DFT results

rhombohedral ordered In0.5Ga0.5S [R3m]
functional: SevenNet-l3i5+D3(BJ) (machine-learned potential)
cell volume per atom: 24.0 A^3/atom

tetragonal PbSrBr2Cl2 [P-4m2]
functional: DD-r²SCANH
calculated band gap: 4.87 eV

AgIn2 [Fm-3m]
functional: rSCAN
D(E) averaged from about 0.2 eV below to about 0.2 eV above EF: 0.348 states/eV per atom
avg. Fermi velocity vF: 13.04 10⁵ m/s

CsAcSe2 [P63/mmc], on the lattice of CsAcS2
functional: LDA (VWN)
calculated band gap: 2.18 eV

orthorhombic Hg3CdSe2Te2 [Cmm2]
functional: GGA-PBEsol
a: 8.931 Å
lattice parameter b: 8.937 Å
lattice constant c: 6.309 Å
ρ_calc: 7.435 g cm⁻³
mean distance to the closest neighbouring atom: 2.697 Å

orthorhombic Zn3V [Cmcm]
functional: r²SCAN
cell volume per atom: 14.0 A^3/atom
observed: Zn3V (Pm-3m): volume 14.24 Å³/atom (diffraction)

tetragonal Al2SrS4 [I422], +0.8% biaxial strain in the (110) plane
functional: PBEsol+D3(BJ)
remark: without LO-TO splitting
top zone-centre optical mode: 516 cm-1

orthorhombic LaSi [Pnma], on the lattice of ZrSi
functional: HSEsol
calculated band gap: 0.00 eV

Ta2CrCu [Fm-3m]
functional: GGA-PBEsol
lowest ω_opt(Γ) (< 0 if imaginary): 145.2 cm-1

tetragonal Ag4Rb3KSe4 [I4mm], +3.6% shear strain between [001] and [110]
functional: GGA-PBEsol
remark: without LO-TO splitting
top zone-centre optical mode: 145 cm-1

tetragonal ordered W0.5Mo0.5Si [P4mm]
functional: GGA-PBEsol
lowest ω_opt(Γ) (< 0 if imaginary): 198.2 cm-1
phonon-limited basal-plane resistivity at 300 K: 18.28 μΩ·cm
ρph(300 K) along c: 21.19 μΩ·cm
electron-phonon coupling strength λ: 0.205
electron mean free path (EMFP) at 300 K: 12.24 nm

rhombohedral AlRhSr2 [R3m]
functional: vdW-DF2
D(E) averaged from about 0.2 eV below to about 0.2 eV above EF: 0.699 states/eV per atom
avg. Fermi velocity vF: 3.639 10⁵ m/s

hexagonal Al2Sc [P63/mmc]
functional: HSEsol+SOC
calculated band gap: 0.00 eV
observed: Al2Sc (C15 (Cu2Mg type), Fd-3m): band gap 0 eV (a metal, no gap)

triclinic CsFrBr2Cl2 [P-1]
functional: HSE06
cell volume per atom: 45.2 A^3/atom

orthorhombic BiPO4 [Cmcm]
functional: PBEsol+D3
cell volume per atom: 13.1 A^3/atom
observed: BiPO4 (P21/m): volume 13.44 Å³/atom (diffraction)

rhombohedral PtSnHfSe6 [R3]
functional: r²SCAN+rVV10
cell volume per atom: 24.9 A^3/atom

orthorhombic Ca4SbCl5 [Immm]
functional: GGA-PBEsol
hole effective mass (harmonic mean over directions): 0.473 m_0
Voigt–Reuss–Hill shear modulus: 12.58 GPa
Young's modulus (Voigt–Reuss–Hill average): 33.41 GPa
νH: 0.328
longitudinal acoustic velocity (polycrystalline average): 4.182 km/s

hexagonal CaTe [P63/mmc]
functional: RS-DDH
calculated lowest direct band-gap energy E_dir: 3.087 eV

hexagonal GaAu2Ti [P63/mmc]
functional: r²SCAN+SOC
calculated band gap: 0.00 eV

monoclinic Tl2Cu2Se3S [C2], at 4 GPa
functional: SevenNet-l3i5 (machine-learned potential)
remark: without LO-TO splitting
top zone-centre optical mode: 324 cm-1

tetragonal RuSrBa2O6 [I4/m], -1.5% biaxial strain in the (001) plane
functional: GGA-PBEsol
remark: not the ground state; without LO-TO splitting
top zone-centre optical mode: 740 cm-1

cubic BiPtS [P213]
functional: r²SCAN
formation energy: -0.36 eV atom⁻¹

orthorhombic AgYSSe [Cmm2], +1.5% uniaxial strain along [010]
functional: PET-OMat-S (machine-learned potential)
E_strain: 1.314 meV per atom
σ_uniaxial (tensile > 0): 1.190 GPa

tetragonal InZrHf2 [P4/mmm]
functional: HISS
cell volume per atom: 22.6 A^3/atom

tetragonal NaRb2AsBr2Cl4 [I4/mmm]
functional: LDA
remark: doubtful: it includes the strain energy of another functional's geometry
formation energy: -1.55 eV atom⁻¹

orthorhombic InCuAg2 [Imm2]
functional: HSE06
remark: doubtful: it includes the strain energy of another functional's geometry
formation energy: -0.02 eV atom⁻¹

tetragonal VTiC [I41md]
functional: r²SCAN
D(E) averaged from about 0.4 eV below to about 0.4 eV above EF: 0.658 states/eV per atom

Al2B3P4Sb [R3m], on the lattice of Al2B3P4As
functional: r²SCAN
lowest ω_opt(Γ) (< 0 if imaginary): 74.01 cm-1

3R-NbS2 [R3m], -1% biaxial strain in the (0001) plane
functional: HSEsol
calculated band gap: 0.00 eV
observed: unstrained NbS2 (2H, P63/mmc): band gap 0 eV (a metal, no gap)

HfTi3P4 [Pm-3m]
functional: HSE06
bulk modulus K: 148 GPa

tetragonal Al3CuAs2Te2 [P-4m2]
functional: HSE06
lowest ω_opt(Γ) (< 0 if imaginary): 52.74 cm-1

tetragonal BiSbO4 [I41/a]
functional: r²SCAN
remark: doubtful: two programs disagree under PBEsol
static εr: 32.9
observed: BiSbO4 (C2/c): static permittivity 20.1 (powder, dielectric measurement at 1 MHz)